zinc-blende CdTe (No. 216), +2.4% uniaxial strain along [110] / GW (G0W0 from PBE) / calculated smallest direct gap: 1.228 eV; vs observed: unstrained CdTe (F-43m): band gap 1.45 eV (298 K)
quartz-type BPO4 / AM05 / calculated smallest direct gap: 7.309 eV
hcp Pt / revPBE (remark: doubtful) / density of states within about 0.2 eV of the Fermi level: 1.984 states/eV per atom
NiPtIrRu (No. 47) / SevenNet-0 (machine-learned potential) / bulk modulus: 282 GPa
Y2MgH8, 2D form / r²SCAN / lowest optical phonon at the zone centre (negative if imaginary): -316.7 cm⁻¹
L10 ZnPd (No. 123) / PW91 / volume: 14.3 Å³/atom; vs observed: volume 14.06 Å³/atom (diffraction)
TiSiC2 (No. 186) / HSE06 / calculated smallest direct gap: 2.058 eV
WTaS2Se2 (No. 187) / LDA / density of states within about 0.2 eV of the Fermi level: 0.466 states/eV per atom
wurtzite InP (P63mc) / r²SCAN / elastic Debye temperature: 303.1 K; vs observed: InP (zincblende, F-43m): Debye temperature 321 K (300 K)
rock-salt CaS / optB88-vdW / calculated band gap: 2.42 eV; vs observed: band gap 4.4 eV (indirect)
Bi2Sb2Te3Se3, sheet / HSE06@PBE / electron affinity: 4.71 eV
Ni2Ir2SiGe3 (No. 6), +1% biaxial strain in the (001) plane / PBEsol / density of states within about 0.2 eV of the Fermi level: 0.315 states/eV per atom / energy relative to the unstrained cell: 2.332 meV/atom / mean in-plane stress, positive in tension: 2.775 GPa
1T-PtS2 (No. 164) / rev-vdW-DF2 / volume: 18.1 Å³/atom; vs observed: volume 18.26 Å³/atom (diffraction)
MoWP2I2 (No. 26), at 1 GPa / rev-vdW-DF2 / density of states within about 0.4 eV of the Fermi level: 0.597 states/eV per atom
chalcopyrite GaCuSe2 (No. 122), -1.6% biaxial strain in the (001) plane / PBE / calculated smallest direct gap: 0.296 eV; vs observed: unstrained GaCuSe2 (chalcopyrite, I-42d): band gap 1.67 eV (direct)
ScTeCl, 2D form, on the lattice of GaTeCl / HSE06 / ionization energy: 7.73 eV
NaGaSSe, sheet, on the lattice of InGaSSe / PBE (remark: doubtful) / work function: 5.46 eV
AlMn3C (No. 221) / SevenNet-l3i5 (machine-learned potential) / lowest optical phonon at the zone centre (negative if imaginary): 137.9 cm⁻¹
BaAl2ZrO6 (R32) / PBE / hole mass (harmonic mean over directions): 1.111 m_e
AlGaNP (No. 25), +1% biaxial strain in the (001) plane / LDA / volume: 15.0 Å³/atom
WTe2, 2D form, +3% biaxial strain in its plane / revPBE / lowest optical phonon at the zone centre (negative if imaginary): 114.8 cm⁻¹
MoP2 (Cmc21) / PBEsol / density of states within about 0.2 eV of the Fermi level: 0.166 states/eV per atom
Cu (No. 225) / PBEsol / elastic constant C44: 95.72 GPa / Poisson's ratio (Hill average): 0.342 / longitudinal speed of sound in a polycrystal: 5.215 km/s / transverse speed of sound in a polycrystal: 2.558 km/s / elastic Debye temperature: 381.4 K; vs observed: C44 75.1 GPa (fcc, single crystal, 298 K), Poisson's ratio 0.343 (rolled), longitudinal speed of sound 4700 m/s (typical value), transverse speed of sound 2.25 km/s (polycrystal, ultrasonic), Debye temperature 315 K (3-layer polytype, calorimetric, fitted where Cm = half of 3R)
zinc-blende AlSb, -1.5% biaxial strain in the (001) plane / LDA / static dielectric constant: 12.9; vs observed: unstrained AlSb (zincblende, F-43m): static permittivity 11
Na2SeO4 (No. 70), +0.8% uniaxial strain along [001] / PBE / volume: 14.7 Å³/atom; vs observed: unstrained Na2SeO4 (Fddd): volume 13.94 Å³/atom (diffraction)
WCa3O6 (No. 148), at 16 GPa / PBEsol / lowest optical phonon at the zone centre (negative if imaginary): 91.57 cm⁻¹ / mean electronic relative permittivity: 4.177 / long-wavelength refractive index (mean over directions): 2.044 / birefringence (extraordinary less ordinary index): -0.052
In3Sc2YN6 (No. 8), +2.4% biaxial strain in the (001) plane / PBE / volume: 13.2 Å³/atom
GeSc2SeTe3 (No. 44) / PET-OMAD-S+D3(BJ) (machine-learned potential) / volume: 25.4 Å³/atom
15R-SiC / PET-OMAD-S (machine-learned potential) / volume: 10.4 Å³/atom; vs observed: SiC (P3m1): volume 10.35 Å³/atom (diffraction)
SnZrS2Se2 (No. 6), +3.6% biaxial strain in the (100) plane / LDA / volume: 23.9 Å³/atom
NbFePb2O6 (No. 25), on the lattice of Ba2FeNbO6 / PBE / net magnetic moment: 0.43 μB/atom
In5GaAl2P6Sb2 (Pm) / PET-MAD-S 1.6 (machine-learned potential) / volume: 25.6 Å³/atom